First-principles data

Al2BaO4 in P6322, No. 182 was studied in PBEsol+D3, where its computed width of the largest electronic gap close to E_F equals 3.995 eV and its computed gap between the highest occupied and lowest unoccupied levels equals 3.995 eV. Experimentally, Al2BaO4 (P63) has an optical gap of 6.5 eV (roughly, at 10 K, by ultraviolet excitation spectroscopy, on a powder).